First-principles data

MACE-MPA-0 (machine-learned potential) predicts that W3Mo [R-3m] has a mean atomic volume of 15.9 Å3/atom.
rev-vdW-DF2 predicts that Bi2Pb2Se5 [P-3m1, #164] (biaxial ε∥ = -2%, (0001) plane) has an out-of-plane strain ε⊥ for the (0001) orientation of 2.218 %.
rev-vdW-DF2 predicts that ordered AlTe0.5Se0.5 [P63mc, #186] has a Voigt–Reuss–Hill shear modulus of 15.95 GPa, a VRH-averaged elastic modulus E of 39.93 GPa, a C11 of 77.71 GPa, a C12 of 20.61 GPa and a C13 of 9.05 GPa.
In experiments on NiTe (P63/mmc), the volume is 18.15 Å³/atom (diffraction). DFT-PBE gives NiAs-type nickel(II) telluride a mean atomic volume of 18.6 Å3/atom.
MEAM (force field) predicts that L12 Pd3Fe (biaxial ε∥ = +1.6%, (110) plane) has an elastic strain energy of 5.323 meV atom⁻¹ and a direction-averaged in-plane stress σip (positive for tension) of 3.717 GPa.
DFT (LDA) predicts that PtSiCSn [P3m1, #156] (biaxial ε∥ = -0.75%, (0001) plane) has a DOS near EF (about ±0.2 eV) of 0.282 states/eV per atom.
PET-MAD-S 1.6 (machine-learned potential) gives β-Si3N4 [P63/m] (at 8 GPa) a lowest zone-center optical phonon frequency (negative if imaginary) of 174.2 1/cm.
PET-MAD-S 1.6 (machine-learned potential) predicts that CdZnO2 [P3m1] (+1.5% biaxial strain in the (0001) plane) has a lowest zone-center optical phonon frequency (negative if imaginary) of 70.16 1/cm.